DFT results

CuAu-I-type MnPt, transition: Néel by r²SCAN fit to orders, Monte Carlo → Néel temperature from energy mapping 722 K; vs expt.: Néel temperature = 975 K